First-principles data

Compound & Symmetry & Case & Functional & Remark & Result & measured \\
\hline
TiHfCN & Pmm2 & - & TM & - & mean density of states in a window of roughly ±0.4 eV centred on EF 0.279 states/eV per atom & - \\
TiSi2-type RuAl2(001) surface & - & 4.4 Å film & r²SCAN & - & γ_surf 1.98 J/m² & - \\
CuBS2 & I-42d & Cu-site Mn (Mn_Cu), 1 in 8 & PBEsol+DMFT & - & maximum PM-phase persistent d-shell moment 3.713 μ_B; max. d-shell μ_inst 3.779 μ_B & - \\
L12 Pt3In & Pm-3m & Al substituting for Pt, 1 in 24 & r2SCAN+SOC & doubtful: it includes the strain energy of another functional's geometry & substitution energy E_sub -1.64 eV & - \\
CuTa2Sb3 & P-4m2 & - & mBEEF & - & V/N 19.0 Å³/atom & - \\
ordered PtS1.5Se0.5 & Cm & two-dimensional structure, 2 layers & rVV10 & doubtful & ionization potential (IP) 6.01 eV & - \\
Ti3Rh4Au & R-3m & neutral missing Rh atom (v_Rh) (14-fold site), 32-atom cell & r2SCAN+SOC & - & mean density of states in a window of roughly ±0.4 eV centred on EF 0.606 states/eV per atom & - \\
CoPdNi4 & P4mm & - & PBEsol & - & mean density of states in a window of roughly ±0.4 eV centred on EF 1.349 states/eV per atom; spin polarization ratio near the Fermi energy -65.50 %; Voigt–Reuss–Hill shear modulus 102.5 GPa; Hill-averaged Young's modulus 266.8 GPa; elastic stiffness constant C11 384.9 GPa; elastic stiffness constant C12 109.2 GPa & - \\
CdFe2O4 & I4_1/amd & neutral F interstitial (F_i), 28-atom cell & HSE06 & - & calculated largest gap near EF 1.600 eV; calculated ε(lowest unoccupied) − ε(highest occupied) 1.600 eV; M_tot per cell 1 μ_B; maximum spin magnetic moment on a single atom 4.150 μ_B & undoped CdFe2O4 (Fd-3m): band gap = 2.3 eV \\
Ni3Ge & P6_3/mmc & neutral Ge-on-Ni antisite defect (Ge_Ni), 24-atom cell, Ni-rich & HSE06 & doubtful: it includes the strain energy of another functional's geometry & energy of formation 0.94 eV & - \\
V2AlC & R3m & - & mBEEF & doubtful: it includes the strain energy of another functional's geometry & formation energy from the elements -0.54 eV/atom & V2AlC (P63/mmc): formation enthalpy = -188.3 kJ/mol (298 K, from measured equilibrium temperature) \\
Sc4AuAg2In & R-3m & neutral Au-on-Sc antisite defect (Au_Sc) (14-fold site), 32-atom cell, from the pure elements & r2SCAN+SOC & doubtful: it includes the strain energy of another functional's geometry & energy of formation 0.28 eV & - \\